Computed values

Formula & Symmetry & Case & Theory & Remark & Top optical phonon [cm⁻¹] & expt. \\
\hline
ReAlB4 & P6/mmm & - & HSE12s & without LO-TO splitting & 924 & - \\
C4 Hf1 Ti2 W1 & #47 & - & DFT-PBEsol & without LO-TO splitting & 727 & - \\
As4 In5 Sb1 & #119 & +2.4% uniaxial strain parallel to [001] & GFN1-xTB (tight binding) & without LO-TO splitting & 234 & - \\
Cu1 Pd2 Pt1 & #123 & - & HSEsol & without LO-TO splitting & 238 & - \\
C1 N1 Ru2 W2 & #119 & - & DFT-PBEsol & without LO-TO splitting & 746 & - \\
Ba2Ru2RhAuB4 & C222 & - & PET-OMat-S (machine-learned potential) & without LO-TO splitting & 666 & - \\
Ge1 In4 S3 & #139 & -1% uniaxial strain parallel to [100] & DFT-PBEsol & without LO-TO splitting & 215 & - \\
Co & #223 & - & DFT-HSE06 & doubtful: the run may have ended in a false, metastable or unconverged electronic or spin state; without LO-TO splitting & 388 & - \\
SrGe2Cl6 & C2/m & - & rVV10 & without LO-TO splitting & 229 & - \\
Ca2 Pd3 Si1 & #166 & (11-20) biaxial strain, ε = +1% & DFT-PBEsol & without LO-TO splitting & 273 & - \\
Ag1 O3 Ta1 & #12 & - & r²SCAN+D3(BJ)-ATM & without LO-TO splitting & 931 & - \\
Fe5Ga & C2/m & +0.8% uniaxial strain along [010] & DFT-PBEsol & without LO-TO splitting & 333 & - \\
Al2 Sr1 Te4 & #125 & -3% biaxial strain parallel to (110), zero out-of-plane strain & DFT-r2SCAN & without LO-TO splitting & 380 & - \\
Ag1 Ga1 Ge2 Sr1 & #119 & - & DFT-HSE06 & without LO-TO splitting & 236 & - \\
Ag1 Al1 Cd2 Te4 & #121 & - & DFT (LDA) & without LO-TO splitting & 303 & - \\
Cl4 Fr2 Sn1 & #139 & - & DFT-r2SCAN & without LO-TO splitting & 184 & - \\
F2 La1 S2 Sb1 & #31 & - & r²SCAN+D3(BJ) & without LO-TO splitting & 382 & - \\
Ba4 Cu2 P1 Sb3 & #8 & - & PET-MAD-S 1.6 (machine-learned potential) & without LO-TO splitting & 254 & - \\
Ag1 Ba1 F1 Se1 & #129 & - & DFT-PBEsol & without LO-TO splitting & 265 & - \\
Au1 Ta4 & #69 & - & PET-OMAD-S (machine-learned potential) & without LO-TO splitting & 161 & - \\
B1 N1 & #216 & under uniaxial strain of +3.6% in the [001] direction, other dimensions fixed & PBEsol+D3 & without LO-TO splitting & 1048 & unstrained B1 N1 (zinc blende, F-43m): highest zone-centre phonon = 1055 cm⁻¹ (UV Raman) \\
Ga3BP4 & R3m & - & BEEF-vdW & without LO-TO splitting & 708 & - \\
Ag1 Cu1 In2 Te4 & #121 & (001) biaxial strain, ε = +1% & DFT-PBEsol & without LO-TO splitting & 172 & - \\
Hf1 Ni4 & #87 & - & DFT-r2SCAN & without LO-TO splitting & 251 & - \\